DFT results

At the r2SCAN meta-GGA level, Cs3CuCrO4 (No. 38) shows a magnetic moment per atom of 0.33 μB/atom.
According to PET-OMat-S (machine-learned potential), CrSO6 (No. 99) (remark: without LO-TO splitting) has an ω_max(Γ) of 1154 cm⁻¹.
According to r2SCAN meta-GGA, ordered Sc0.75In0.25N (No. 221) (pressure: 5 GPa) (remark: without LO-TO splitting) has an ω_max(Γ) of 564 cm⁻¹.
At the LAK level, AgAuSn8 (C222) (remark: doubtful: it includes the strain energy of another functional's geometry) shows a formation energy of 0.31 eV atom⁻¹.
At the revPBE level, ScGaAlN3 (No. 107) shows a theoretical minimum direct band gap of 0.933 eV.
According to DFT-LDA, an ultrathin sheet of PtSSe has a theoretical VBM–CBM gap of 1.45 eV.
According to DFT-LDA, In2AlSb3 (No. 156) (-1% uniaxial strain parallel to [11-20]) has a mean strain normal to the load axis of 0.277 %.
At the DFT (PBEsol) level, YPt2Si2 (P4/nmm) shows a theoretical density of 10.53 g/cm³, an average nearest-neighbor distance ⟨dNN⟩ of 2.552 Å, a lattice parameter along the a axis of 4.151 Å, a unit-cell edge length c of 9.802 Å and a mean distance d_avg of the 18 nearest atoms from the Y site of 3.247 Å.
According to BLYP, wurtzite AlP has a mean atomic volume of 22.1 A^3/atom.
According to DFT (PBEsol), CoAl4 (I4/m) (+0.8% uniaxial strain along [001]) has a mean atomic volume of 13.9 A^3/atom.
At the r2SCAN meta-GGA level, Ga3P2Sb (No. 10) shows a mean atomic volume of 19.1 A^3/atom.
At the DFT-LDA level, AlN (No. 187) shows a mean atomic volume of 11.1 A^3/atom. When AlN (P63mc) is measured, the volume is 10.43 Å³/atom (diffraction).
At the SevenNet-0 (machine-learned potential) level, SnSi2Ge3 (No. 44) shows a mean atomic volume of 24.1 A^3/atom.
According to HSE06@PBE, ordered Ga0.5AlIn0.5O3 (No. 146) ([1-100]–[0001] shear strain: +0.75%) has a theoretical minimum direct band gap of 5.116 eV.
At the PET-MAD-S 1.6 (machine-learned potential) level, InAl5Sb6 (No. 25) shows a formation energy of -0.26 eV atom⁻¹.
According to MACE-MPA-0 (machine-learned potential), HfSi (No. 65) (remark: without LO-TO splitting) has an ω_max(Γ) of 307 cm⁻¹.
At the DFT (PBEsol) level, SnPbSi2O8 (No. 44) (pressure: 5 GPa) shows a harmonic average of the effective mass of holes over crystal directions of 1.412 m₀.
According to DFT-LDA, NbMn (No. 166) ([1-100]–[0001] shear strain: +1.5%) has a DOS near EF (about ±0.2 eV) of 0.951 states/eV per atom, a mean Fermi velocity ⟨vF⟩ of 4.712 10⁵ m/s, a strain-induced change in total energy of 0.141 meV atom⁻¹ and a shear stress of 0.244 GPa.
At the DFT (PBE) level, ScNbC2 (R-3m) (+1% biaxial strain in the (0001) plane) shows a perpendicular strain ε⊥ along the (0001) normal of -0.580 %.
At the LAK level, BaYMn2O5 (No. 123) (moments aligned ferromagnetically) shows a theoretical VBM–CBM gap of 0.00 eV.
According to DFT (PBEsol), CsBaI3 (No. 62) has a formation energy of -1.89 eV atom⁻¹.
At the revPBE level, TaWMoP3 (No. 156) (+4.5% uniaxial strain parallel to [0001]) (remark: doubtful: the k-mesh, or the interpolation on it, may be too coarse) shows a DOS near EF (about ±0.2 eV) of 0.421 states/eV per atom.
At the DFT (PBE) level, an ultrathin sheet of FeTe shows an electron work function of 4.27 eV.
At the DFT (PBEsol) level, MoFe2Al (No. 225) shows a Debye temperature ΘD from the average sound velocity of 436.9 K.